Cu₄GaP₁₀ (R3m) by r²SCAN → atomic volume 16.9 Å3/atom
YPt2Si2 (P4/nmm) by r²SCAN → bulk elastic modulus 167 GPa
SmMgIn (P-62m) by r²SCAN → atomic volume 26.4 Å3/atom [measured: volume = 26.23 Å³/atom (diffraction)]
C49 titanium disilicide (Cmcm), (010) facet by r²SCAN → γ_surf 1.80 J m⁻²
As₄GeSe₇ (P-3m1), substitutional vanadium impurity at the germanium site by the study of a defect (r2SCAN+rVV10, against HSE06's band edges) → energy of formation of the defect with the Fermi energy at the gap centre, in the growth limit that favours it 0.10 eV
O₄WZn₂ (C2/c), substitutional tellurium impurity at the tungsten site by the study of a defect (r2SCAN, against HSE06's band edges) → energy of formation of the defect with the Fermi energy at the gap centre, in the growth limit that favours it 5.15 eV, ΔH_f of the defect at E_F = E_VBM + E_g/2 on its energetically preferred site, in its most favorable growth limit 5.15 eV
Cu2ZnSiSe4 (Pc) by r2SCAN+rVV10 → formation enthalpy -0.48 eV/atom
TaP2 (C2/m), (20-1) surface by r²SCAN → γ_surf 1.64 J m⁻²
Ba₄OZn (R-3m) by r²SCAN → atomic volume 40.0 Å3/atom
Cu₂Ga₃La (P6/mmm), (11-21) facet by r²SCAN → γ_surf 1.14 J m⁻²
Ni₇Ta₃ (P-1), (001) facet by r²SCAN (remark: on the TaNi side of (001), C next to Ta, H to Ni and Ta) → CH₄ dissociation barrier starting from the gas-phase molecule at the r2SCAN level 0.117 eV, E_a(CH₄* dissociation, r2SCAN) 0.45 eV, transition-state energy E_TS for dissociative adsorption of CH₄ (r²SCAN) 0.12 eV
C₅Ca₄FeNi₂ (C2/m) by r2SCAN+rVV10 → total magnetic moment per atom 0.00 μ_B/atom
Al₂S₂Se (Cc) by r²SCAN → shear modulus G 25 GPa, elastic modulus (E) 60 GPa
Pr2NiIr3 (R-3m) by r²SCAN (remark: 4f moments left out) → total magnetic moment per atom 0.00 μ_B/atom
BrK₂N₃ (P4/mbm) by HSE → total magnetic moment per atom 0.00 μ_B/atom
LiNi3Ga4 (R-3m), (0001) surface by r²SCAN (remark: on (0001), N next to Ga, H to Ni) → E_a(NH₃* dissociation, r2SCAN) 1.47 eV, NH₃ dissociation barrier starting from the gas-phase molecule at the r2SCAN level 0.75 eV, transition-state energy E_TS for dissociative adsorption of NH₃ (r²SCAN) 0.751 eV
Be₂P₄SiSn (I-4), interstitial aluminum atom by the study of a defect (r2SCAN, against HSE06's band edges) → energy of formation of the defect with the Fermi energy at the gap centre, in the growth limit that favours it 4.46 eV, interstitial formation energy at mid-gap (elemental reference) 3.45 eV
N₂NbTi (P4/mmm) by r²SCAN → total magnetic moment per atom 0.00 μ_B/atom
O₃SnTa (C2), interstitial aluminum atom by a hydrogen-like model (on r2SCAN's band mass) (remark: a hydrogen-like estimate) → donor ionisation energy (E_C − E_D) 0.00 eV, min(E_T − E_V, E_C − E_T) for the deepest defect level 0.01 eV
Pd5GaAl2 (I4/mmm), (101) surface by r²SCAN → E_vac − E_F 4.62 eV
PdSiY (Pmmn) by r²SCAN → mass per unit volume 6.60 g/cm3, energy above the convex hull of competing phases -42 meV per atom, cohesive energy (E_coh) 5.35 eV/atom, DOS at E_F 0.29 per eV per atom
GeVZr (P4/nmm) by r²SCAN → shear modulus G 82 GPa, elastic modulus (E) 206 GPa
CuO₄₈P₁₆Sn₃Zn₄ (P1) by r²SCAN → atomic volume 13.0 Å3/atom
Al₇Ta₆ (R-3m) by r²SCAN → atomic volume 16.1 Å3/atom